Calculated properties

Compound; Symmetry; System; Theory; Cell volume per atom [Å3/atom]; measured
Sr2Sn4Te5S; C2/m; -; DFT-LDA; 31.1; -
Ni₂CoFe; P4/mmm, No. 123; (001) in-plane biaxial strain of -1%; r2SCAN meta-GGA; 10.7; -
Cu3PSe4; P-43m; -1% biaxial strain in the (001) plane; DFT (PBEsol); 20.0; unstrained Cu3PSe4 (Pmn21): volume 20.39 Å³/atom (diffraction)
HgCd₃S₂Se₂; R3m, No. 160; (101̄0) in-plane biaxial strain of +3%; PET-MAD-S 1.6 (machine-learned potential); 28.0; -